Calculated properties

Ni$_2$MnTl (Fm-3m, #225) | PET-OMat-S (machine-learned potential) | volume: 14 Å3/atom
hcp Al (P63/mmc) | PBE | volume: 17 Å3/atom; vs experiment: Al (Fm-3m): volume = 16.60 Å³/atom (diffraction)
Si4C3Ge (P3m1), at 4.5 GPa | LDA | computed bandgap energy: 0.0 eV
Li2N2S3O3 (C2), +1% uniaxial strain along [100] | r²SCAN | volume: 15 Å3/atom